Mn2 O5 V1 in Pnma, no. 62 was studied in r2SCAN+U, where its cell volume per atom equals 12.3 Å3/atom.
Within DFT-PBEsol, CsAlO2 in Fd-3m is found to have a cell volume per atom of 16.7 Å3/atom. Measurements on it find a volume of 16.60 Å³/atom (diffraction).
Within DFT-r2SCAN, Co1 Fe4 Ge2 in R3̄m, no. 166 is found to have a cell volume per atom of 12.1 Å3/atom.
Within DFT-r2SCAN, B6 Cr1 Ti2 in P6/mmm, no. 191 is found to have a cell volume per atom of 8.3 Å3/atom.
Within r2SCAN+rVV10, Nb1 Se4 W1 in Pm, no. 6 is found to have a cell volume per atom of 21.3 Å3/atom.
Sc15In16SbO48 in R3 was studied in r2SCANh, where its cell volume per atom equals 12.2 Å3/atom.
Al1 As1 S1 Zn1 in Pmn2₁, no. 31 was studied in DFT-HSE06, where its cell volume per atom equals 21.4 Å3/atom.
Mg2IrGa in P63/mmc was studied in DFT-r2SCAN, where its cell volume per atom equals 17.4 Å3/atom.
Within r2SCAN+rVV10, S10 Ta4 Ti1 in C2/m, no. 12 is found to have a cell volume per atom of 19.4 Å3/atom.
Within DFT-HSE06, ZnNiGeO4 in P4122 is found to have a cell volume per atom of 10.2 Å3/atom.
NaNi5Ge3 in Cmcm was studied in DFT-r2SCAN, where its cell volume per atom equals 14.4 Å3/atom.
Within DFT-r2SCAN, Cu3 La4 Si1 in Pmm2, no. 25 is found to have a cell volume per atom of 25.5 Å3/atom.
Within DFT-r2SCAN, YHf4N6 in C2/m is found to have a cell volume per atom of 13.0 Å3/atom.
Within r2SCAN+U, orthorhombic CaZrO3 in Pnma is found to have a cell volume per atom of 12.9 Å3/atom. Measurements on it find a volume of 12.87 Å³/atom (diffraction).
Be1 S4 Zn3 in R3m, no. 160 was studied in DFT-r2SCAN, where its cell volume per atom equals 18.3 Å3/atom.
Within DFT-r2SCAN, CsCl-type ScAl is found to have a cell volume per atom of 19.1 Å3/atom.
Within optB86b-vdW, As1 In1 Se1 in C2/m, no. 12 is found to have a cell volume per atom of 26.1 Å3/atom.
Mn4FeGa in Cmmm was studied in DFT-r2SCAN, where its cell volume per atom equals 13.6 Å3/atom.
ordered In₀.₇₅Al₀.₂₅As in P4̄3m, no. 215 was studied in r2SCAN+rVV10, where its cell volume per atom equals 26.6 Å3/atom.
In3 Zr2 in P4/m, no. 83 was studied in DFT-r2SCAN, where its cell volume per atom equals 22.2 Å3/atom.
Ag1 Li7 Mg48 O64 Sc8 in I4/mmm, no. 139 was studied in DFT-r2SCAN, where its cell volume per atom equals 9.4 Å3/atom.
Within r2SCAN+rVV10, Sn3 Y5 in P6₃/mcm, no. 193 (no spin) is found to have a cell volume per atom of 28.4 Å3/atom. In the lab, Sn3 Y5 (P63/mcm) shows a volume of 28.03 Å³/atom (diffraction).
ZnAl2S4 in Fd-3m was studied in r2SCAN+rVV10, where its cell volume per atom equals 17.8 Å3/atom. In the lab, it shows a volume of 17.88 Å³/atom (diffraction).
Au2 Ba3 in R3̄, no. 148 was studied in DFT-r2SCAN, where its cell volume per atom equals 38.1 Å3/atom.
Cs2PtC2 in P-3m1 was studied in DFT-r2SCAN, where its cell volume per atom equals 29.2 Å3/atom. Measurements on it find a volume of 28.71 Å³/atom (diffraction).
In1 Sc1 Zr2 in P4/mmm, no. 123 was studied in DFT-r2SCAN, where its cell volume per atom equals 22.5 Å3/atom.
Cl3 I4 Sb3 Te1 in P3m1, no. 156 was studied in vdW-DF3-opt2, where its cell volume per atom equals 36.2 Å3/atom.
Within HSE06+D3, Cd1 Cs1 Tb1 Te3 in Cmcm, no. 63 is found to have a cell volume per atom of 34.9 Å3/atom. As measured, Cd1 Cs1 Tb1 Te3 (Cmcm) has a volume of 37.03 Å³/atom (293 K, diffraction).
Al12 O24 Se2 Sr7 W1 in Cm, no. 8 was studied in HSEsol, where its cell volume per atom equals 17.0 Å3/atom.
Cu1 Ga1 S1 Se1 in Cc, no. 9 was studied in DFT-r2SCAN, where its cell volume per atom equals 20.1 Å3/atom.
Ca3 Cl8 In2 in C2/m, no. 12 was studied in r2SCAN+rVV10, where its cell volume per atom equals 31.4 Å3/atom.
SrCuHf7O16 in P1 was studied in PBE0, where its cell volume per atom equals 12.5 Å3/atom.